First-principles data

r2SCAN meta-GGA gives Ir (at 5 GPa) a density of states within about 0.2 eV of the Fermi level of 0.874 states/eV per atom, a mean Fermi velocity of 8.181 10⁵ m/s and a melting point of 2624 K. In the lab, Ir (fcc, Fm-3m) at ambient pressure shows a melting point of 2448 °C.
DFT-LDA predicts that hexagonal TaB2 has a density of states within about 0.2 eV of the Fermi level of 0.310 states/eV per atom and a mean Fermi velocity of 9.195 10⁵ m/s.
SCAN gives an ultrathin sheet of ReSSe (remark: doubtful) a work function of 4.17 eV.
DFT-LDA predicts that AlIn2GaO6 (R3) has a volume of 10.6 Å³ per atom.
r2SCANh gives α-V2O5 (Pmmn) a theoretical smallest direct gap of 3.163 eV. Experiment gives it a smallest direct gap of 2.3 eV (powder, diffuse reflectance).
GGA-PBE gives spinel Si3N4 a volume of 8.5 Å³ per atom. Experimentally, Si3N4 (P63/m) has a volume of 10.39 Å³/atom (150 K, diffraction).
PET-OMat-S (machine-learned potential) gives Y3Sc2InN6 (P3m1) a volume of 13.4 Å³ per atom.
GGA-PBEsol predicts that cubic perovskite PbSnO3 (Pm-3m) has a mean electron effective mass of 0.24 electron masses.
AM05 predicts that TaWN2 (Pmm2) (+3% biaxial strain in the (010) plane) has a theoretical band gap of 0.00 eV.
rigid-ion Morse (force field) predicts that ScAlO3 (R3c) (+1.6% biaxial strain in the (0001) plane, other dimensions held) has an energy relative to the unstrained cell of 8.836 meV/atom and a mean in-plane stress, positive in tension of 8.459 GPa.
GGA-PBE gives TaNb2Ru9 (P4/mmm) a density of states within about 0.4 eV of the Fermi level of 1.124 states/eV per atom.
RPBE gives Mo2AlC MAX phase (at 3 GPa) a theoretical band gap of 0.00 eV.